First-principles data

tetragonal Al2ZnS4 [P-42m] by HSE06 -> mean atomic volume 20.8 Å³/atom [experiment: Al2ZnS4 (Fd-3m): volume = 17.88 Å³/atom (diffraction)]